{"formula": "cubic CdCoRhTi", "sg": "F-43m, #216", "xc": "PBEsol+DMFT", "largest lasting moment of a d shell in the paramagnet [μB]": 0.146, "largest instantaneous moment of a d shell [μB]": 1.594, "mass enhancement of the quasiparticles": 1.324}
{"formula": "trigonal CsGeBiBr6", "sg": "P312, #149", "xc": "PET-OMAD-S (machine-learned potential)", "energy of formation [eV per atom]": -1.06}
{"formula": "orthorhombic RhCoZr2", "sg": "Cmmm, #65", "xc": "AM05", "calculated band gap [eV]": 0.00}
{"formula": "tetragonal Sc2Sr2O5", "sg": "P4/mmm, #123", "case": "-1% uniaxial strain along [100]", "xc": "DD-RSH-CAM", "calculated smallest direct gap [eV]": 4.823}
{"formula": "trigonal Ga2InTeSe2", "sg": "P3m1, #156", "case": "at 0.5 GPa", "xc": "HSE06+D3", "calculated smallest direct gap [eV]": 0.932}
{"formula": "hexagonal TiSe2", "sg": "P63/mmc, #194", "xc": "rev-vdW-DF2", "energy of formation [eV per atom]": -1.02}
{"formula": "cubic BiVO3", "sg": "Pm-3m, #221", "case": "on the lattice of AlBiO3", "xc": "AM05", "density of states within about 0.2 eV of the Fermi level [states/eV per atom]": 0.486, "largest spin moment on one atom [μB]": 0.000}
{"formula": "hexagonal Li2BaSi", "sg": "P63/mmc, #194", "xc": "GGA-PBEsol", "energy of formation [eV per atom]": -0.26}
{"formula": "tetragonal Al4Ir5Hf", "sg": "P4/mmm, #123", "xc": "WC", "density of states within about 0.2 eV of the Fermi level [states/eV per atom]": 0.227}
{"formula": "V4TiC5", "sg": "R-3m", "xc": "GGA-PBEsol", "density of states within about 0.2 eV of the Fermi level [states/eV per atom]": 0.419}
{"formula": "cubic Zn6FePtBa2", "sg": "Fm-3m, #225", "case": "at 4 GPa", "xc": "MGGAC", "density of states within about 0.2 eV of the Fermi level [states/eV per atom]": 0.460}
{"formula": "CuGeSbSe", "sg": "R3m", "xc": "r²SCAN", "density of states within about 0.2 eV of the Fermi level [states/eV per atom]": 0.098}
{"formula": "A-type Gd2O3", "xc": "PET-OMat-S (machine-learned potential)", "volume [Å³ per atom]": 14.5, "lab value": "Gd2O3 (Ia-3): volume 15.70 Å³/atom (diffraction)"}
{"formula": "tetragonal AuAgRh2Ba4N2", "sg": "P4/mmm, #123", "case": "P4/mmm order with 100% unlike pairs", "xc": "PET-OMat-S (machine-learned potential)", "energy relative to the I4/mmm order [meV/atom]": -0.158}
{"formula": "tetragonal NbCaNO2", "sg": "I4/mcm, #140", "xc": "PET-OMat-S (machine-learned potential)", "volume [Å³ per atom]": 12.6}
{"formula": "monoclinic PbZr4SiN2", "sg": "P2/m, #10", "xc": "HSE", "bulk modulus [GPa]": 153}